- ZrTi3Si3Ge (Pm): PET-OMat-S (machine-learned potential) volume per atom 16.0 Å^3/atom
- Ni2PAs (P-6m2), +3% biaxial strain in the (0001) plane, other dimensions held: r2SCAN mean density of states in a window of roughly ±0.2 eV centred on EF 0.512 states/eV per atom
- ZrTiSi4 (zirconium titanium silicide) (F222), +0.8% biaxial strain parallel to (001): PET-OMAD-S (machine-learned potential) volume per atom 15.3 Å^3/atom
- CoCuAl5 intermetallic (Cm), +1% biaxial strain in (010), no Poisson relaxation: EAM (force field) E_strain 2.016 meV/atom, mean biaxial stress (tension positive) 2.088 GPa
- YO (yttrium oxide) (F-43m), +2% biaxial strain parallel to (110): CHGNet 0.3.0 (machine-learned potential) volume per atom 18.4 Å^3/atom
- LiI (lithium iodide) (I4/mmm): r²SCAN+rVV10 volume per atom 31.4 Å^3/atom; vs observed: LiI (Fm-3m): volume = 27.00 Å³/atom (diffraction)
- hübnerite (MnWO4), AFM stacking of FM (100) layers: PBEsol ρ 7.536 g/cm^3, mean NN distance 1.897 Å; vs observed: MnWO4 (huebnerite, P2/c): density = 7.12 g/cm³ (specific gravity)
- GeSc2TiO6 (R3): LDA ρ 4.468 g/cm^3, mean NN distance 1.984 Å, unit-cell parameter a 5.242 Å, c 14.36 Å, ⟨d⟩ from the Ge site to its 6 NNs 2.328 Å
- Cu3Au-type AuAg3, in the MgAg3 lattice: PBE+SOC computed energy band gap 0.00 eV
- anatase-type ZrO2 (I41/amd): revPBE (remark: doubtful: it includes the strain energy of another functional's geometry) energy difference ΔE with respect to the fluorite structure -112.9 meV/atom
- Nb2Ru3Co3 intermetallic (P-4m2), -0.5% [100] uniaxial strain: PBEsol mean density of states in a window of roughly ±0.2 eV centred on EF 1.087 states/eV per atom, E_strain 0.247 meV/atom, axial stress under uniaxial loading (tensile positive) -0.965 GPa
- LiTaO3 (lithium tantalum oxide) (Amm2): LDA heat of formation -2.90 eV atom⁻¹; vs observed: LiTaO3 (rhombohedral, R3c): formation enthalpy = -1416 kJ/mol (powder, 298 K, oxide melt solution calorimetry with thermochemical cycle)
- La2SnN2S2 (P-6m2): PET-MAD-S 1.6 (machine-learned potential) volume per atom 20.5 Å^3/atom
- InGaP2 (indium gallium phosphide) (P3m1): PBE volume per atom 23.6 Å^3/atom
- HfZrO4 (hafnium zirconium oxide) (Cmmm), pressurized to 8 GPa: SevenNet-0+D3(BJ) (machine-learned potential) volume per atom 12.4 Å^3/atom
- PdPtAu2 (P-6m2): LDA volume per atom 15.6 Å^3/atom
- KSrHfBiO6 (F-43m), +1.5% biaxial strain parallel to (001): vdW-DF-cx volume per atom 14.8 Å^3/atom
- trigonal Te (P3121), +0.75% biaxial strain parallel to (10-10): PET-OMAD-S (machine-learned potential) volume per atom 32.1 Å^3/atom; vs observed: unstrained Te (P3121): volume = 34.00 Å³/atom (diffraction)
- GdScTe2 (R-3m): PBEsol (remark: doubtful) mean density of states in a window of roughly ±0.2 eV centred on EF 1.031 states/eV per atom, spin polarisation near the Fermi level -45.40 %
- In6MoO12 (indium molybdenum oxide) (R-3): PBEsol ρ 6.929 g/cm^3, mean NN distance 2.021 Å, unit-cell parameter a 9.516 Å, c 8.955 Å, ⟨d⟩ from the Mo site to its 6 NNs 1.926 Å
- Pt2AgZn (Pmmm), +2% biaxial strain in the (100) plane: PET-MAD-S 1.6 (machine-learned potential) E_strain 8.988 meV/atom, mean biaxial stress (tension positive) 4.641 GPa
- zinc-blende SiGe, +1.5% biaxial strain parallel to (001): PBEsol lowest Γ-point phonon frequency excluding acoustic modes (imaginary reported as negative) 398.4 cm^-1
- Pb2ZrHfO6 (lead zirconium hafnium oxide) (Pmm2), -1% biaxial strain parallel to (001): r2SCAN electron band mass 0.33 m_e
- MnFePd3Ni3 intermetallic (Pmmm), pressurized to 4.5 GPa: BLYP computed energy band gap 0.00 eV